{"compound": "Pb5SSe4", "space_group": "Immm", "system": "(010) surface, 12.4 Å film", "method": "DFT-PBE", "EA [eV]": 3.4}
{"compound": "SnF4", "space_group": "I4/mmm", "system": "sheet, 4 layers", "method": "DFT (LDA)", "EA [eV]": 7.6}
{"compound": "rhombohedral ScSbSeTe₂", "space_group": "R3m", "method": "DFT (LDA)", "remark": "without LO-TO splitting", "maximum zone-center phonon frequency (no LO-TO splitting) [cm-1]": 254}
{"compound": "monoclinic InGaAl₂O₆", "space_group": "Cm", "method": "PBE0", "calculated largest E_g near the Fermi energy [eV]": 5.260, "calculated occupied-unoccupied gap [eV]": 5.260}
{"compound": "trigonal ordered Si₁.₅Ge₀.₅C", "space_group": "P3m1", "system": "neutral Siᵢ, 24-atom supercell, referenced to the pure elements", "method": "DFT-PBEsol", "formation energy [eV]": 0.8}
{"compound": "MnNiP", "space_group": "Pnma", "method": "DFT (LDA)", "total magnetic moment per atom [μB per atom]": 0.8}
{"compound": "B3 AlP", "system": "neutral Liᵢ, supercell of 32 atoms, under phosphorus-rich conditions", "method": "DFT-PBEsol", "formation energy [eV]": 0.3}
{"compound": "orthorhombic Li₂CrO₄", "space_group": "Cmcm", "system": "vanadium at the Cr position, 25% V-doped", "method": "r²SCAN+rVV10", "cell spin magnetic moment [μB]": 1, "largest on-site spin moment [μB]": 0.258}
{"compound": "monoclinic ordered Hf₀.₅Zr₀.₅Se₂", "space_group": "P2₁/m", "system": "two-dimensional (2D) nanosheet, 2-layer slab", "method": "PBE+D3(BJ)", "calculated minimum direct band gap [eV]": 0.308}
{"compound": "MnFeCl4", "space_group": "C2/m", "system": "sheet, 2 layers", "method": "rVV10", "WF [eV]": 5.8}
{"compound": "monoclinic BPS₂O₂", "space_group": "C2", "method": "DFT-PBEsol", "density ρ [g/cc]": 2.558, "mean nearest-neighbour distance [angstrom]": 1.646, "unit-cell edge length a [angstrom]": 6.915, "b lattice parameter [angstrom]": 7.612, "c [angstrom]": 4.409, "β (conventional cell) [°]": 129.5}
{"compound": "monoclinic LaCu₂InO₄(010) slab", "space_group": "C2/m", "system": "film thickness 9.1 Å", "method": "DFT-PBE", "surface energy γ [J m⁻²]": 0.6}
{"compound": "α-Sr₂CrO₄(001) slab", "space_group": "I4/mmm", "system": "film thickness 6.4 Å", "method": "DFT-PBEsol", "remark": "doubtful: it includes the strain energy of another functional's geometry", "surface energy γ [J m⁻²]": 0.7}
{"compound": "tetragonal Li₂ClF(110) slab", "space_group": "P4/mmm", "system": "film thickness 21.2 Å", "method": "HSE06+D3(BJ)", "IP [eV]": 8.6}
{"compound": "tetragonal MgC₂(001) slab", "space_group": "I4/mmm", "system": "film thickness 8.4 Å", "method": "HSE06@PBE", "IP [eV]": 7.7}
{"compound": "AuLiGa", "space_group": "F-43m", "method": "DFT-PBEsol", "volume per atom [Å3/atom]": 18}
{"compound": "orthorhombic ordered Sn₀.₅Si₀.₅O₂", "space_group": "Cmmm", "system": "neutral V_Si, 24 atoms/cell", "method": "WC", "cell spin magnetic moment [μB]": 3.989, "largest on-site spin moment [μB]": 0.553}
{"compound": "Ca3SiO", "space_group": "Imma", "method": "PBE+D3(BJ)", "remark": "doubtful: the gap is so narrow that the bands may be crossed or inverted", "calculated VBM–CBM gap [eV]": 0.1, "experimental value": "band gap 0.87 eV (powder, diffuse reflectance)"}
{"compound": "Pb₄S₃O", "system": "two-dimensional (2D) nanosheet", "method": "SevenNet-l3i5 (machine-learned potential)", "remark": "doubtful: the cell and its end members may not have kept one structure", "ΔE_mix vs. isostructural 2D PbO and 2D PbS [meV/atom]": 102.1}
{"compound": "YScInN3", "system": "(010) film, about 7 Å thick (on the ordered crystal's own axes)", "method": "DFT (LDA)", "IP [eV]": 4.3}
{"compound": "rhombohedral ReAg₂Cl₆", "space_group": "R3̄", "system": "two-dimensional (2D) nanosheet, 2-layer slab", "method": "DFT-PBE", "total magnetic moment per atom [μB per atom]": 0.3}
{"compound": "cubic double perovskite Ba₂ZnWO₆", "method": "DFT-HSE06", "calculated VBM–CBM gap [eV]": 4.0}
{"compound": "rock-salt RbCl(001) slab", "space_group": "Fm3̄m", "system": "film thickness 9.8 Å", "method": "PBE+D3(BJ)", "calculated VBM–CBM gap [eV]": 4.8, "experimental value": "bulk RbCl (NaCl type, Fm-3m): band gap 8.2 eV"}
{"compound": "Cu", "method": "revPBE", "N(E) within ~0.2 eV of E_F [states/eV per atom]": 0.298, "avg. Fermi velocity v_F [10⁵ m/s]": 11.19}